DFT results

TaWSi2C4 (I-4) (1 + 1 superlattice) was studied in GGA-PBEsol, where its density of states within about 0.4 eV of the Fermi level equals 0.546 states/eV per atom. Within GGA-PBEsol, Ir is found to have a density of states within about 0.4 eV of the Fermi level of 0.932 states/eV per atom, a Drude plasma energy (mean over directions) of 10.69 eV and a resistivity times mean free path, ρλ (mean over directions) of 3.678 10⁻¹⁶ Ω m². Experimentally, Ir (Fm-3m) has a product of resistivity and mean free path of 3.8 10⁻¹⁶ Ω m² (film, 295 K, by Fuchs' model, Fuchs-Sondheimer fit of resistivity against thickness). Ta3Sb (#223) was studied in GGA-PBE, where its density of states within about 0.4 eV of the Fermi level equals 0.475 states/eV per atom. Within r²SCAN, ZrNbC2 (P4/mmm) is found to have a density of states within about 0.4 eV of the Fermi level of 0.292 states/eV per atom.